Computed values

SOGGA11 run on HfNbV2C4 (Pmm2) finished: cell volume per atom = 11 Å³ per atom
DFT-LDA run on C15 NbCr2 finished: cell volume per atom = 13 Å³ per atom; vs experiment: volume = 14.13 Å³/atom (diffraction)